## Mn4ZnAl (Cmmm)
PET-OMat-S (machine-learned potential) results
mean atomic volume: 11.7 Å³ per atom

## hexagonal LaCuO<sub>2</sub> (#194), under biaxial strain of +1% in the (0001) plane
AM05 results
mean atomic volume: 18.2 Å³ per atom
measured: unstrained LaCuO2 (R-3m): volume = 18.10 Å³/atom (diffraction)

## monoclinic CsNaCdO<sub>2</sub> (#12)
DFT (PBEsol) results
mean atomic volume: 18.6 Å³ per atom

## cubic Ba<sub>2</sub>ZnSn (#225)
PBEsol+D3(BJ) results
mean atomic volume: 32.8 Å³ per atom

## CaCu2Si (R-3m)
DFT (PBEsol) results
mean atomic volume: 17.5 Å³ per atom

## tetragonal Sr<sub>2</sub>AlO<sub>3</sub>H (#107)
DFT (PBEsol) results
mean atomic volume: 12.7 Å³ per atom

## orthorhombic K<sub>2</sub>Li<sub>2</sub>SeS (#74)
vdW-DF-cx results
mean atomic volume: 23.0 Å³ per atom

## Cu2SiS3 (Imm2)
r2SCAN+rVV10 results
mean atomic volume: 17.2 Å³ per atom

## orthorhombic ScMoN<sub>3</sub> (#63)
DFT (PBEsol) results
mean atomic volume: 11.9 Å³ per atom

## monoclinic lead sulfide (#11), at p = 3 GPa
PET-OMAD-S (machine-learned potential) results
mean atomic volume: 26.1 Å³ per atom
measured: PbS (Fm-3m) at ambient pressure: volume = 26.15 Å³/atom (diffraction)

## monoclinic NaGaAs (#12), under biaxial strain of -2% in the (001) plane
DFT (PBEsol) results
mean atomic volume: 22.6 Å³ per atom

## orthorhombic NbMo<sub>3</sub> (#71)
PET-OMAD-S (machine-learned potential) results
mean atomic volume: 15.8 Å³ per atom